{"formula": "Al2O3: α-Al2O3 with 1 C and 1 H added, and 1 Al and 2 O removed, in charge state +2, structure 1e9778", "xc": "Our DFT code (PBEsol)", "energy from the start [eV]": 0.28}
{"formula": "La3SnB", "sg": "Pm-3m", "case": "(110) surface", "xc": "r2SCAN+rVV10", "work function [eV]": 2.2}
{"formula": "antifluorite Be2B", "xc": "r2SCAN", "volume [Å³ per atom]": 8, "experiment": "volume = 8.49 Å³/atom (diffraction)"}
{"formula": "Zn3Cu2Ni(103)", "sg": "P4/mmm", "xc": "RPBE", "remark": "relaxed again to a volume 8% larger than its try's", "adsorption energy of H by RPBE [eV]": -0.29, "adsorption energy of CH3 by RPBE [eV]": 1.21, "adsorption energy of H less that of CH3 by RPBE [eV]": -1.50}
{"formula": "ordered Sc0.5Al0.5N", "sg": "P63mc", "xc": "HSE06", "formation energy [eV per atom]": -1.6}
{"formula": "as-grown Ge:Ga (Ga concentration 10^20.47 cm⁻³, growth at 900 °C)", "xc": "Our DFT code (r2SCAN)", "remark": "in holes, at the solubility limit", "log10 of the doping limit per cm³": 20.94}
{"formula": "D022 Ni3Ta", "xc": "r2SCAN", "volume [Å³ per atom]": 12, "experiment": "volume = 12.26 Å³/atom (diffraction)"}
{"formula": "HfO2: polar orthorhombic HfO2 with 1 C and 3 Si added, and 3 Hf removed, structure 45bc2e", "xc": "Our DFT code (PBEsol)", "energy from the start [eV]": 0.73}
{"formula": "PbPd2Cs", "sg": "P4/nmm", "xc": "r2SCAN+rVV10", "formation energy [eV per atom]": 0.0}
{"formula": "Ca3Mg2Sb2Te2", "sg": "C2/c", "xc": "r2SCAN", "net magnetic moment [μB per atom]": 0.0}
{"formula": "Rh3Nb2Li2(001)", "sg": "I4/mmm", "xc": "r2SCAN+rVV10", "work function [eV]": 3.0}
{"formula": "Ni2KGe2", "sg": "I4/mmm", "xc": "r2SCAN+rVV10", "volume [Å³ per atom]": 20}
{"formula": "vacancy-ordered double perovskite ZrTl2Cl6", "sg": "Fm-3m", "xc": "r2SCAN+rVV10", "volume [Å³ per atom]": 27}
{"formula": "AlGaN:Si (Al content 28%, Si concentration 10^19.5 cm⁻³, T_growth = 1050 °C, Δμ(N) = −1 eV)", "xc": "Our DFT code (r2SCAN, Freysoldt)", "log10 of the free electrons per cm³": 19.50, "log10 of the cation vacancies per cm³, bound ones included": 16.84, "supersaturation of the donor [eV]": 0.343}
{"formula": "LiKSiF6", "sg": "F-43m", "xc": "r2SCAN+U, at the ground state's structure", "estimated depth of Eu²⁺'s 5d level below the conduction band [eV]": 0.66}
{"formula": "Ir2TmEr", "sg": "Fm-3m", "xc": "r2SCAN", "density [g/cm³]": 15.72, "states at Fermi level [per eV per atom]": 0.228}
{"formula": "ZrZnF6", "sg": "R-3", "xc": "BEEF-vdW", "formation energy [eV per atom]": -3.3}
{"formula": "GaAs, doped with 10^16.72 cm⁻³ Zn, grown at 850 °C with anion share 0.48", "xc": "VASP (PBEsol with hybrid band edges)", "log10 of the holes per cm³": 16.71, "log10 of the solubility per cm³": 19.98, "supersaturation [eV]": -1.40}
{"formula": "TiN/(AlN)_7/GaN (ε = +0%, In in channel layer no. 6)", "xc": "Our DFT code (LDA)", "remark": "planes in order from the GaN", "sheet density [10¹²/cm²]": 9.08, "mean barrier height [eV]": 2.06, "least buckling of a nitride plane [Å]": 0.55, "depth of the electron gas [Å]": 11.9, "subband splitting [eV]": 0.759}
{"formula": "Al2Ga2Pt3Pd", "sg": "P21", "xc": "r2SCAN", "net magnetic moment [μB per atom]": 0.0}
{"formula": "BP–BAs alloy (40% BAs) doped with Ge to 10^16.8 cm⁻³, grown at 850 °C, anion share 0 and a hydrogen partial pressure of 10^−3 bar, with a post-growth anneal at 575 °C", "xc": "HSE06 (33% exact exchange in cubic BN) defect energies in mass action", "log10 of the holes per cm³": 16.70, "log10 of the solubility per cm³": 17.35, "supersaturation [eV]": -0.197}
{"formula": "Bi4NiSm2(001)", "sg": "P-4m2", "xc": "RPBE", "adsorption energy of C by RPBE [eV]": 3.58, "adsorption energy of CH3 by RPBE [eV]": 1.00, "adsorption energy of C less that of CH3 by RPBE [eV]": 2.58}
{"formula": "10^20.46 cm⁻³ Nb-doped WS2 from growth at 1100 °C and anion share 0.92", "xc": "VASP (PBEsol)", "log10 of the holes per cm³": 20.46, "supersaturation [eV]": -0.405}
{"formula": "W2TbSi2C", "sg": "P4/mmm", "xc": "r2SCAN", "density [g/cm³]": 10.56, "energy above competing phases [meV/atom]": 74, "states at Fermi level [per eV per atom]": 0.36}
{"formula": "InSbO4", "sg": "P21212", "xc": "HSE06", "calculated least direct gap [eV]": 2.44}
{"formula": "Sn4Au5Cs", "sg": "P-3m1", "xc": "PBE", "density [g/cm³]": 9.26, "energy above competing phases [meV/atom]": 123, "cohesive energy [eV/atom]": 2.98, "states at Fermi level [per eV per atom]": 0.35}
{"formula": "beta-GaO2H", "xc": "r2SCAN", "static dielectric constant": 12}
{"formula": "PbFCl-type SrIF", "xc": "PBEsol ΔSCF, scaled to measurement", "energy of Ce³⁺'s lowest 4f-5d absorption [eV]": 3.75, "energy of Ce³⁺'s 5d-4f emission [eV]": 3.60}
{"formula": "LaAl", "sg": "Cmcm", "xc": "PBE", "density [g/cm³]": 4.67, "cohesive energy [eV/atom]": 4.18, "states at Fermi level [per eV per atom]": 1.01}
{"formula": "Y2AcPd", "sg": "Pnma", "case": "interstitial H", "xc": "r2SCAN", "binding energy of one added H atom [eV]": 1.00, "volume that one added H atom takes up [Å³]": 1.8, "change of the cell's net moment with one H atom added [μB]": -0.70}
{"formula": "Ba2CuSi", "sg": "Cmcm", "xc": "r2SCAN", "net magnetic moment [μB per atom]": 0.0}
{"formula": "ZnCu4Ir", "sg": "P-6", "xc": "r2SCAN", "volume [Å³ per atom]": 12}